Calculated properties

| compound | space group | functional | remark | result | lab value |
|---|---|---|---|---|---|
| NdGaTe₂ | #11 | HSE06 | 4f levels left out | calculated smallest direct band-gap energy Eg,dir 1.38 eV; calculated electronic band gap Eg with SOC included 1.23 eV | - |
| Sr2ZnMoO6 | P21/c | HSE06 | - | calculated smallest direct band-gap energy Eg,dir 3.84 eV; calculated electronic band gap Eg with SOC included 3.61 eV | Sr2ZnMoO6 (I4/m): band gap 2.7 eV (powder, diffuse reflectance) |
| BaV₃O₈ | #11 | HSE06 | - | calculated smallest direct band-gap energy Eg,dir 3.21 eV; D_calc 4.25 g cm⁻³; signed distance to the hull of all other phases (positive above) -5 meV atom⁻¹ | - |
| MgSO₄ | #63 | HSE06 | - | calculated smallest direct band-gap energy Eg,dir 7.94 eV | - |
| Rb2InGe4As7 | Cm | HSE06 | - | calculated smallest direct band-gap energy Eg,dir 0.11 eV; calculated electronic band gap Eg with SOC included 0.08 eV | - |
| Li₂Zn₃Ge₆O₁₆ | #4 | HSE06 | - | calculated smallest direct band-gap energy Eg,dir 4.77 eV | - |
| hexagonal InGaO₃ | #194 | HSE06 | - | calculated smallest direct band-gap energy Eg,dir 3.58 eV | InGaO3 (β-Ga2O3 type, C2/m): band gap 3.3 eV (approximate) |
| BaUO₄ | #57 | HSE06 | - | calculated smallest direct band-gap energy Eg,dir 4.04 eV | - |